InBi$_{2}$Se$_{4}$ [R$\bar{3}$m], 2D sheet, 2-layer; r2SCAN+D4+SOC; cleavage energy 0.28 J/m2
TiGe$_{3}$O$_{8}$ [P2/m], neutral oxygen vacancy (site 4 of 4), 48 atoms per supercell, pure elements as reference; r2SCAN+D3(BJ); defect formation energy 5.48 eV
Sr$_{3}$GeO [Imma], substitutional silicon on the germanium site, 1-in-8 replacement; r²SCAN; lattice constant a 7.118 Å; lattice constant b 10.10 Å; lattice constant c 7.156 Å; mean distance from the doped site to its 12 nearest neighbours 3.577 Å; change in volume per atom -0.048 %
Hf5Se4 [I4/m], (110) surface, 21.9 Å film; HSE12; calculated band gap 0.00 eV
CoNi2Ga [P4/mmm]; SCAN+rVV10; net moment 0.53 μB/atom
Ni$_{7}$Sn [Fm$\bar{3}$m], neutral interstitial nitrogen atom, supercell of 32 atoms; r²SCAN; largest shift of a host atom 0.081 Å
(100)-oriented K$_{2}$PtSb$_{2}$ surface [Cmcm], film thickness 10.3 Å; mBEEF; work function 3.32 eV
(110)-oriented Ag$_{2}$GeSiS$_{4}$ surface [Pmn2$_{1}$], film thickness 10.3 Å; r²SCAN; mean distance to the nearest neighbour 2.258 Å; distance between the film's outermost nuclei 9.881 Å; shortest distance between two atoms 2.079 Å
Rb$_{2}$CaNiF$_{6}$ [Fm$\bar{3}$m], substitutional gallium on the nickel site, 1-in-4 replacement; AK13; net spin moment of the cell 5 μB; largest spin moment on one atom 1.536 μB
Hf$_{4}$CuP [P4/mcc]; r²SCAN; energy of formation -0.57 eV/atom
(010)-oriented Rb$_{2}$CdSbH surface [P2$_{1}$/m], film thickness 4.7 Å; HISS+SOC; calculated smallest direct gap 1.782 eV
AgAl [Fd$\bar{3}$m], substitutional indium on the aluminum site, 1-in-16 replacement; AM05 (remark: doubtful: it includes the strain energy of another functional's geometry); substitution energy 0.38 eV
(101)-oriented Ta$_{5}$Mo$_{4}$Pt surface [P4/mmm], film thickness 6.3 Å; HISS; calculated band gap 0.00 eV
Zr$_{3}$Pt$_{4}$Si$_{4}$ [Immm]; PBEsol; elastic Debye temperature 392.0 K
Ag$_{5}$In$_{2}$Sn [Pmmm], neutral silver on the tin site, supercell of 32 atoms; SOGGA11 (remark: doubtful: the k-mesh, or the interpolation on it, may be too coarse); density of states within about 0.4 eV of the Fermi level 0.313 states/eV per atom
(11$\bar{2}$0)-oriented LaRhGe surface [P6$_{3}$/mmc], film thickness 4.2 Å; r2SCAN+SOC; density of states within about 0.2 eV of the Fermi level 0.776 states/eV per atom
Nb2Mo3N5 [P-6m2], C substituting for N (site 3 of 3), 1 in 20; HSE06; density of states within about 0.4 eV of the Fermi level 0.347 states/eV per atom
(010)-oriented SbGaS$_{2}$Te surface [Cc], film thickness 18.6 Å; HISS (remark: doubtful: it includes the strain energy of another functional's geometry); surface energy 0.05 J/m2
Cu2Sb-type MnAlGe [P4/nmm], substitutional nickel on the aluminum site, 1-in-8 replacement; HSE06 (remark: doubtful); substitution energy -0.22 eV
InGa$_{4}$Al$_{3}$N$_{8}$ [Cm], substitutional magnesium on the aluminum site (site 3 of 3), 1-in-9 replacement; LDA (remark: doubtful: the moment doesn't fit the electron count, so bands are partly filled on this k-mesh); net spin moment of the cell 0.701 μB; largest spin moment on one atom 0.059 μB
MgCuSiO$_{4}$ [Imma]; PBEsol; volume 9.6 Å³/atom
δ′-Ti$_{2}$N, substitutional cadmium on the titanium site, 1-in-20 replacement; LDA (remark: doubtful: it includes the strain energy of another functional's geometry); substitution energy 3.84 eV
SrLaAgSeTe2 [Cmcm]; DSH; calculated widest gap near the Fermi level 1.929 eV; calculated gap between filled and empty levels 1.929 eV
Hf$_{2}$ZrSiC$_{4}$ [P3m1], neutral hafnium on the zirconium site, supercell of 32 atoms; DD-RSH-CAM; calculated widest gap near the Fermi level 1.758 eV; calculated gap between filled and empty levels 1.758 eV
PuPd$_{2}$ [Fd$\bar{3}$m]; HSE06; calculated band gap 0.00 eV
fergusonite YNbO$_{4}$ [C2/c], substitutional hydrogen on the oxygen site (4-fold site), 1-in-16 replacement; DD-RSH-CAM; calculated widest gap near the Fermi level 3.223 eV; calculated gap between filled and empty levels 2.660 eV; net spin moment of the cell 1 μB; largest spin moment on one atom 0.724 μB; vs expt.: YNbO4 (C2/c): optical gap 4.4 eV (at an unstated temperature, from Tauc plots of transmittance, on a single crystal)
ScIn4GaN6 [P3], neutral In vacancy (site 1 of 2), 36-atom cell, from the pure elements; r2SCAN+rVV10; defect formation energy 6.64 eV
Fe2Pt [Fd-3m]; PBEsol; density of states within about 0.4 eV of the Fermi level 0.872 states/eV per atom; spin polarisation near the Fermi level -3.11 %; largest spin moment on one atom 2.258 μB
(100)-oriented ScHfCu surface [P4/nmm], film thickness 7.8 Å; r²SCAN; work function 3.47 eV
TiPt5P [P4/mmm], neutral Ti vacancy, 28-atom cell; PBEsol (remark: doubtful); density of states within about 0.4 eV of the Fermi level 0.327 states/eV per atom
BaCa$_{4}$TeSe$_{4}$ [C2/m]; PBEsol; energy of formation -1.94 eV/atom
CuAlSTe [I2$_{1}$2$_{1}$2$_{1}$], substitutional germanium on the aluminum site, 1-in-8 replacement; HSE06; calculated widest gap near the Fermi level 0.608 eV; calculated gap between filled and empty levels 0.000 eV